rhombohedral Na2NbSbO6 (#146) | MACE-MPA-0 (machine-learned potential) | volume per atom 13.5 Å³ per atom
tetragonal ordered Al0.5Ga0.5N (#123) | MACE-MPA-0 (machine-learned potential) | volume per atom 9.1 Å³ per atom
trigonal MgZn2O3 (#156), N_{O} (next to 3 Mg and 1 Zn), 16.7% N substitution | GGA-PBEsol | calculated E_gap (HOMO-LUMO) 0.000 eV
YOCl (P4/nmm), (101) surface, 13.2 Å film | DFT-LDA | E_surf 1.18 J m⁻²
AlSb (Cmcm) | r²SCAN (remark: doubtful: it relaxed to a cell whose proportions differ from the given one's by over 8%) | volume per atom 25.0 Å³ per atom [expt.: AlSb (F-43m): volume = 28.86 Å³/atom (diffraction)]
CdSiP2, (11-20) film, ~8 Å thick, indexed on the ordered crystal's axes | AM05 | calculated E_g 0.49 eV
Rb2PtI6 (Fm-3m) | BLYP | polycrystalline longitudinal sound velocity 2.047 km s⁻¹ | S-wave velocity of the polycrystalline material 1.035 km s⁻¹ | elastic-constant Debye temperature T_D 98.07 K
Ni2Al5 (P63/mmc), neutral C interstitial, 28-atom cell | GGA-PBE | largest host-atom relaxation distance 0.128 angstrom
(100)-oriented cristobalite-type BAsO4 surface, 9.0 Å thin film | GGA-PBE | electron affinity (EA) 5.24 eV
hexagonal NbPBr (#187), V_{Nb}⁰ (next to 6 Br), 24-atom supercell at -0.75% equibiaxial strain parallel to (0001), pure elements as reservoirs | DFT-LDA (remark: doubtful: it includes the strain energy of another functional's geometry) | E_f 0.83 eV
hexagonal La8Te (#189) | GGA-PBEsol | density of states within about 0.4 eV of the Fermi energy 1.401 states/eV per atom
(001)-oriented bcc Hg surface, 7.6 Å thin film | WC | E_vac − E_VBM 4.76 eV
γ′-Co4N | GGA-PBE | density of states within about 0.4 eV of the Fermi energy 1.221 states/eV per atom | spin polarization P close to the Fermi level -72.58 % | largest atomic spin magnetic moment 1.929 μB [expt.: Co4N (Pm-3m): ordered moment = 1.43 μB (film, for Co, 300 K, XMCD)]
(0001)-oriented alpha-quartz GeO2 surface (#154), 9.5 Å thin film | GGA-PBEsol | electron affinity (EA) 4.72 eV
α-CdSO4, In_{Cd}, 1/4 substitution | GGA-PBE | lattice parameter along the a axis 6.678 angstrom | b lattice parameter 4.894 angstrom | lattice parameter c 4.924 angstrom | mean distance between the dopant and its 6 nearest neighbours 2.458 angstrom | volumetric strain based on volume per atom 2.668 %
(100)-oriented orthorhombic RuB2 surface (#59), 7.1 Å thin film | optB88-vdW (remark: doubtful: it includes the strain energy of another functional's geometry) | E_surf 2.78 J m⁻²